Benchmark for C2H9B3Cl2N4 (P-1)

Volume: calculated: r2SCAN+rVV10 10.51 Å³/atom | experiment: 11.32 Å³/atom (173 K, diffraction)